Computed values

Cr2 O3 [#167] | PBE+D3 | shear modulus (isotropic average) 99.6 GPa | Young's modulus (isotropic average) 259 GPa | aggregate Poisson's ratio 0.299 | C11 312 GPa | C12 135 GPa | C13 178 GPa; vs observed: shear modulus 130 GPa (α-alumina structure, polycrystal, 300 K), Young's modulus 314 GPa (experimental value quoted through Pina et al.), Poisson's ratio 0.266 (isotropic average of measured elastic constants), C11 374 GPa (eskolaite, 298 K), C12 148 GPa (eskolaite, 298 K), C13 175 GPa (eskolaite, 298 K)
spinel Co3O4 | DFT (PBEsol) | shear modulus (isotropic average) 82.5 GPa | Young's modulus (isotropic average) 221 GPa | aggregate Poisson's ratio 0.341 | C11 333 GPa | C12 181 GPa | C13 181 GPa; vs observed: shear modulus 83.7 GPa (polycrystal, 295 K, resonant ultrasound spectroscopy), Young's modulus 219 GPa (polycrystal, 295 K, resonant ultrasound spectroscopy), Poisson's ratio 0.308 (polycrystal, 295 K, resonant ultrasound spectroscopy)
cubic perovskite TlMnCl3 | DFT (PBE) | shear modulus (isotropic average) 15.9 GPa | Young's modulus (isotropic average) 41.2 GPa | aggregate Poisson's ratio 0.298 | C11 55.3 GPa | C12 23.3 GPa | C13 23.3 GPa
eta-carbide-type Ti4Ni2O | DFT (PBE) | shear modulus (isotropic average) 73.0 GPa | Young's modulus (isotropic average) 192 GPa | aggregate Poisson's ratio 0.313 | C11 271 GPa | C12 121 GPa | C13 121 GPa; vs observed: Ti4Ni2O (phase not stated): Young's modulus 261.9 GPa (reaction phase in brazed joint, nanoindentation)
B2 LaAg | r²SCAN+D4 | shear modulus (isotropic average) 18.3 GPa | Young's modulus (isotropic average) 49.6 GPa | aggregate Poisson's ratio 0.354 | C11 73.9 GPa | C12 48.0 GPa | C13 48.0 GPa; vs observed: C11 60.3 GPa (270 K, elastic constant measurement), C12 43.2 GPa (270 K, elastic constant measurement)
Fe5 O12 Tb3 [#230] | B3LYP | shear modulus (isotropic average) 77.2 GPa | Young's modulus (isotropic average) 199 GPa | aggregate Poisson's ratio 0.289 | C11 260 GPa | C12 106 GPa | C13 106 GPa
C15 NbCr2 [#227] | BEEF-vdW | shear modulus (isotropic average) 62.3 GPa | Young's modulus (isotropic average) 171 GPa | aggregate Poisson's ratio 0.373 | C11 296 GPa | C12 189 GPa | C13 189 GPa; vs observed: shear modulus 81.7 GPa (experiment quoted from Thoma et al. 1997), Young's modulus 220 GPa (Laves), Poisson's ratio 0.34 (experiment quoted from Chu et al. 1995)
zinc-blende AlP [F-43m] | HSE06+D3 | shear modulus (isotropic average) 51.4 GPa | Young's modulus (isotropic average) 131 GPa | aggregate Poisson's ratio 0.274 | C11 143 GPa | C12 73.9 GPa | C13 73.9 GPa
Ni3 Si1 [#221] | HSE06 hybrid DFT | shear modulus (isotropic average) 109 GPa | Young's modulus (isotropic average) 284 GPa | aggregate Poisson's ratio 0.299 | C11 318 GPa | C12 194 GPa | C13 194 GPa; vs observed: Young's modulus 139.3 GPa
NaCl-type YS | MS2 | shear modulus (isotropic average) 47.1 GPa | Young's modulus (isotropic average) 122 GPa | aggregate Poisson's ratio 0.298 | C11 250 GPa | C12 26.3 GPa | C13 26.3 GPa; vs observed: shear modulus 48.88 GPa (NaCl type, polycrystal), Young's modulus 125.5 GPa (single crystal, isotropic average of ultrasonic single-crystal elastic constants), Poisson's ratio 0.284 (single crystal, isotropic average of ultrasonic single-crystal elastic constants), C11 250 GPa, C12 20 GPa
Al1 O3 Sm1 [#62] | RPBE | shear modulus (isotropic average) 104 GPa | Young's modulus (isotropic average) 258 GPa | aggregate Poisson's ratio 0.244 | C11 253 GPa | C12 104 GPa | C13 95.8 GPa; vs observed: shear modulus 123 GPa (perovskite, isotropic aggregate value)
Zr2SnC MAX phase | HSE06+D3 | shear modulus (isotropic average) 101 GPa | Young's modulus (isotropic average) 249 GPa | aggregate Poisson's ratio 0.233 | C11 274 GPa | C12 72.5 GPa | C13 108 GPa; vs observed: Young's modulus 178 GPa (211 MAX phase)
Na1 O6 Si2 V1 [#15] | HSE06+D3 | shear modulus (isotropic average) 76.7 GPa | Young's modulus (isotropic average) 192 GPa | aggregate Poisson's ratio 0.252 | C11 239 GPa | C12 97.4 GPa | C13 58.3 GPa
inverse spinel NiFe2O4 [#74] | HSE06+D3 (remark: D3 may have made this false) | shear modulus (isotropic average) 78.6 GPa | Young's modulus (isotropic average) 210 GPa | aggregate Poisson's ratio 0.335; vs observed: NiFe2O4 (Fd-3m): Young's modulus 180 GPa, Poisson's ratio 0.327 (polycrystal, 298 K); NiFe2O4 (trevorite, Fd-3m): shear modulus 71.3 GPa (ultrasonic)
Cu2 Y1 [#74] | DFT (PBE) | shear modulus (isotropic average) 21.1 GPa | Young's modulus (isotropic average) 58.2 GPa | aggregate Poisson's ratio 0.380 | C11 127 GPa | C12 57.3 GPa | C13 86.3 GPa
β-Ga2O3 | revPBE+D3 | shear modulus (isotropic average) 70.4 GPa | Young's modulus (isotropic average) 184 GPa | aggregate Poisson's ratio 0.308 | C11 213 GPa | C12 110 GPa | C13 121 GPa; vs observed: shear modulus 88 GPa (β, single crystal), Young's modulus 261 GPa (β, single crystal, nanomechanical resonators), Poisson's ratio 0.295 (β, Voigt average from measured single-crystal stiffnesses)